Calculated properties

Q: What does HSE06@PBE give for monoclinic ZnCd6STe6 (Cm) (under biaxial strain of +1% in the (100) plane)?
A: The calculated smallest direct gap is 1.388 eV.

Task: estimate the r²SCAN0 result for tetragonal TaScBa2O6 (P4/mmm) (under biaxial strain of +1.5% in the (110) plane).
Answer: calculated smallest direct gap 3.500 eV
In experiments on unstrained TaScBa2O6 (Fm-3m), the band gap is 4.66 eV (powder, diffuse reflectance).

Q: What does PBE give for ZrGe2SiO8 (C2/m)?
A: The calculated smallest direct gap is 2.540 eV.

Q: What does PBEsol give for monoclinic ordered Ge0.5Si2.5N4 (Pm) (under biaxial strain of -3.6% in the (100) plane)?
A: The calculated smallest direct gap is 4.342 eV.

Q: What does PBEsol give for trigonal Zn2CdMg3Se6 (P3m1) (at the lattice parameters of Mg3CdZn2S6)?
A: The calculated smallest direct gap is 1.578 eV.

Task: estimate the PBE result for 3R-indium(II) selenide.
Answer: calculated smallest direct gap 0.255 eV
Measurements on it find a smallest direct gap of 1.35 eV (rhombohedral).

Task: estimate the GW (G0W0@PBE) result for Si2GeO6 (C2).
Answer: calculated smallest direct gap 8.165 eV

Task: estimate the HSE06@PBE result for tetragonal NbTaK2O6 (P4mm) (uniaxially strained by -0.75% along [100]).
Answer: calculated smallest direct gap 4.308 eV

Q: What does HSE06@PBE give for Ba2H3NSe6 (P-62m)?
A: The calculated smallest direct gap is 1.346 eV.

Q: What does HSE06@PBE give for hexagonal ordered In0.5Ga0.5S (P-6m2)?
A: The calculated smallest direct gap is 1.911 eV.

Task: estimate the B3LYP result for tetragonal PbTiO3 (P4mm) (-1% biaxial strain in the (001) plane).
Answer: calculated smallest direct gap 4.197 eV

Q: What does GW (G0W0@PBE) give for hexagonal BeNaSb (P6_3/mmc) (-2.4% biaxial (0001) strain at constant perpendicular cell length)?
A: The calculated smallest direct gap is 2.129 eV.